Computed values

Q: What does DFT-r2SCAN give for Cs4Tl4Te4SeS in P-1, triclinic (ε_biax = -0.75% in the (001) plane)?
A: The distance from sulfur to the furthest atom in its first coordination sphere is 2.639 Å and the perpendicular strain ε⊥ along the (001) normal is 0.745 %.

Q: What does HSE12 give for niobium palladium silicide (NbPdSi) in Pnma, orthorhombic (ε_biax = -1% in the (001) plane)?
A: The atomic volume is 15 Å³ per atom.

Task: estimate the DFT-PBEsol result for Mn5Fe4Rh intermetallic in P4/mmm, tetragonal.
Answer: density 8.939 g cm⁻³, avg. NN distance rNN 2.422 Å, a-axis length 2.809 Å, lattice constant c 14.15 Å and average Rh-site bond length (14 nearest neighbors) 2.691 Å

Task: estimate the DFT-PBEsol result for barium copper titanium sulfide (BaCu2TiS4) in I222, orthorhombic (pressure: 3 GPa).
Answer: electron band mass 0.38 m0

Q: What does MGGAC give for Ta2CrGe3C6 in P3m1, trigonal?
A: The electronic DOS in a window of about ±0.4 eV centered on the Fermi energy is 0.252 states/eV per atom, the degree of spin polarisation around EF is -2.11 % and the largest on-site spin moment is 2.480 Bohr magnetons.

Q: What does DFT-r2SCAN give for chromium boride (Cr5B3) in I4/mcm, tetragonal (under +2.25% shear between [001] and [100])?
A: The theoretical E_gap is 0.0 eV.
When unstrained Cr5B3 (I4/mcm) is measured, the band gap is 0 eV (metallic, no gap).

Q: What does r2SCAN-L give for Al2Cu intermetallic in I4/mmm, tetragonal?
A: The atomic volume is 14 Å³ per atom.
Measurements on Al2Cu (I4/mcm) find a volume of 14.96 Å³/atom (diffraction).

Q: What does SevenNet-l3i5 (machine-learned potential) give for rutile NbO2?
A: The G_VRH is 77.88 GPa, the E_VRH is 210.6 GPa, the relative energy vs. the I41/a polymorph is 27.86 meV per atom, the VRH Poisson's ratio is 0.352, the polycrystalline longitudinal elastic wave velocity vl is 7.765 km/s and the shear sound speed (polycrystalline) is 3.712 km/s.
Measurements on NbO2 (tetragonal, I41/a) find a shear modulus of 97.7 GPa (298 K, Hill average from single-crystal constants, ultrasonic pulse), a Poisson's ratio of 0.319 (296 K, Hill average from single-crystal constants, ultrasonic pulse), a longitudinal speed of sound of 7.877 km/s (298 K, Hill average from single-crystal constants, ultrasonic pulse) and a transverse speed of sound of 4.069 km/s (298 K, Hill average from single-crystal constants, ultrasonic pulse).